Compound & Symmetry & Method & Volume by a learned potential, on a structure that it relaxed and DFT didn't [Å³ per atom] & Formation energy by a learned potential, on a structure that it relaxed and DFT didn't [eV per atom] & Energy above rivals by a learned potential, on a structure that it relaxed and DFT didn't [meV per atom] & lab value \\
\hline
CoAs3 & Im-3 & a learned potential, on a structure that the potential relaxed and DFT didn't & 17.08 & -0.349 & -66 & volume 17.26 Å³/atom (diffraction) \\
Ru18Sc26Li9 & P4mm, no. 99 & a learned potential, on a structure that the potential relaxed and DFT didn't & 18.51 & -0.357 & 89 & - \\
Ta6Mo5Pt & P4/mmm & a learned potential, on a structure that the potential relaxed and DFT didn't & 16.56 & -0.253 & 41 & - \\
Hg9Ru9Sc17 & P4mm, no. 99 & a learned potential, on a structure that the potential relaxed and DFT didn't & 18.76 & -0.565 & 63 & - \\
HfO & Fm-3m, no. 225 & a learned potential, on a structure that the potential relaxed and DFT didn't & 11.58 & -2.248 & 699 & - \\